Simulation summary

When LaPt (Cmcm) is measured, a = 3.974, b = 11.037, c = 4.558 Å (on the paper's own axes). At the BEEF-vdW level, LaPt in Cmcm, no. 63 shows a lattice constant a of 4.003 Å, a lattice constant b of 11.256 Å and a lattice constant c of 4.641 Å.

As measured, V4O7 (P-1) has a = 5.504 Å (four-circle X-ray diffraction, on the paper's own axes). At the BEEF-vdW level, Magnéli phase V₄O₇ shows a lattice constant a of 5.577 Å, a lattice constant b of 6.843 Å, a lattice constant c of 7.067 Å, a cell angle α of 64.38 degrees, a cell angle β of 70.61 degrees and a cell angle γ of 75.23 degrees.

Experiment gives LaS (Fm-3m) a = 5.854 Å (diffraction). At the B3LYP level, rock-salt LaS in Fm3̄m, no. 225 shows a lattice constant a of 5.949 Å.

Experimentally, SmRh2 (Fd-3m) has a = 7.492 Å (MgCu2 type, Rh-rich). At the DFT-PBEsol level, C15 SmRh₂ shows a lattice constant a of 7.497 Å.

Experimentally, Re2P (Pnma) has a = 5.54, b = 2.939, c = 10.04 Å (diffraction, on the paper's own axes). At the optB86b-vdW level, Re₂P in Pnma, no. 62 shows a lattice constant a of 5.552 Å, a lattice constant b of 2.947 Å and a lattice constant c of 10.072 Å.

Experiment gives CuSO4 (Pnma) a = 8.39, b = 6.69, c = 4.83 Å (diffraction, on the paper's own axes). At the revPBE level, CuSO4 in Pnma (remark: it relaxed far from the starting structure) shows a lattice constant a of 8.196 Å, a lattice constant b of 7.190 Å and a lattice constant c of 5.425 Å.

In the lab, Na2Te (Fm-3m) shows a = 7.329 Å (antifluorite). According to DFT-r2SCAN, Na2Te in Fm-3m has a lattice constant a of 7.279 Å.

Experiment gives BaSO4 (Pnma) a = 8.879, b = 5.454, c = 7.154 Å (diffraction, on the paper's own axes). At the r2SCAN+rVV10 level, baryte (BaSO₄) shows a lattice constant a of 8.855 Å, a lattice constant b of 5.405 Å and a lattice constant c of 7.125 Å.

In experiments on BaMoO4 (I41/a), a = 5.56, c = 12.76 Å (scheelite). According to RPBE, scheelite-type BaMoO4 in I41/a has a lattice constant a of 5.742 Å and a lattice constant c of 13.243 Å.

As measured, PrLuSe3 (Cmcm) has a = 4.005, b = 12.996, c = 9.865 Å (193 K, diffraction, on the paper's own axes). According to PBE0, PrLuSe3 in Cmcm has a lattice constant a of 4.039 Å, a lattice constant b of 13.128 Å and a lattice constant c of 9.954 Å.

As measured, LaAu (Pnma) has a = 7.605 Å (single crystal, 295 K, single-crystal X-ray diffraction, on the paper's own axes). At the DFT-r2SCAN level, LaAu in Pnma, no. 62 shows a lattice constant a of 7.645 Å, a lattice constant b of 4.877 Å and a lattice constant c of 5.914 Å.

As measured, FeCO3 (R-3c) has a = 4.689, c = 15.373 Å (siderite, calcite type). According to r2SCAN+D4, siderite (FeCO3) in R-3c has a lattice constant a of 4.669 Å and a lattice constant c of 15.184 Å.